Calculated properties

Compound, Space group, Method, "Volume by a learned potential, on a structure that it relaxed and DFT didn't [Å³ per atom]", "Formation energy by a learned potential, on a structure that it relaxed and DFT didn't [eV per atom]", "Energy above rivals by a learned potential, on a structure that it relaxed and DFT didn't [meV per atom]", expt.
scandium tungsten telluride Sc₂WTe₅, Pnma, "a learned potential, on a structure that the potential relaxed and DFT didn't", 24.93, -0.667, 271, -
Os₃CuAl₆ intermetallic, P4/mmm, "a learned potential, on a structure that the potential relaxed and DFT didn't", 13.57, -0.493, 29, -
InSbS₃, Pnma, "a learned potential, on a structure that the potential relaxed and DFT didn't", 23.23, -0.542, -10, -
ruthenium antimonide RuSb₃, Pnma, "a learned potential, on a structure that the potential relaxed and DFT didn't", 24.11, -0.018, 238, -
antimony tetroxide, Cc, "a learned potential, on a structure that the potential relaxed and DFT didn't", 17.27, -1.380, 220, SbO2 (phase not stated): formation enthalpy = -1.568 eV/atom (298 K); SbO2 (Pna21): volume = 12.83 Å³/atom (diffraction)
Pt2InGe, Pmn21, "a learned potential, on a structure that the potential relaxed and DFT didn't", 17.22, -0.489, 31, -
tantalum osmium phosphide Ta₂OsP, P4₂/n, "a learned potential, on a structure that the potential relaxed and DFT didn't", 15.15, -0.560, 132, -